Within HSE06, Ta2Cu2TeSe3 (space group P3m1, trigonal) is found to have a theoretical band gap E_g of 0.32 eV. Within r2SCAN+rVV10, β-InSe (space group P63/mmc) is found to have a theoretical band gap E_g of 0.85 eV. In the lab, InSe (P63/mmc) shows a band gap of 1.34 eV (as the energy of the lowest free exciton, at 17 K, by optical absorption, on a single crystal). GeSiO4 (space group I-4, tetragonal) was studied in G0W0 with spin-orbit coupling, where its theoretical band gap E_g equals 8.64 eV. Within HSE06, Ti2InLaO6 (space group Fm-3m, cubic) is found to have a theoretical band gap E_g of 0.00 eV. Al3Ba3N5 (space group P213, cubic) was studied in HSE06, where its theoretical band gap E_g equals 1.95 eV. Zn2AlTaN4 (space group Pna21) was studied in HSE06, where its theoretical band gap E_g equals 4.05 eV. Within HSE06, HfTa6TeO20 (space group P-4m2) is found to have a theoretical band gap E_g of 1.78 eV. Within r2SCAN, ScSI (space group Pmmn, orthorhombic) is found to have a theoretical band gap E_g of 2.10 eV. Within r2SCAN+rVV10, MgBe3Te4 (space group C2) is found to have a theoretical band gap E_g of 2.45 eV. Within r2SCAN+rVV10, K2AsP (space group P212121, orthorhombic) is found to have a theoretical band gap E_g of 1.19 eV. Within r2SCAN, InLiSi (space group F-43m, cubic) is found to have a theoretical band gap E_g of 0.41 eV. Within r2SCAN, Zn2Pt4Ca2Sr3P6 (space group P-3m1, trigonal) is found to have a theoretical band gap E_g of 0.00 eV. Be3Ru2Ge (space group P4/mmm, tetragonal) was studied in PBEsol, where its theoretical band gap E_g equals 0.00 eV. Within r2SCAN+U, Rb4FeCrO8 (space group Cm) is found to have a theoretical band gap E_g of 2.22 eV. Within HSE06, In3BiPb2S8 (space group C2/m, monoclinic) is found to have a theoretical band gap E_g of 0.73 eV. Within r2SCAN, Mg11N (space group P-3m1) is found to have a theoretical band gap E_g of 0.00 eV.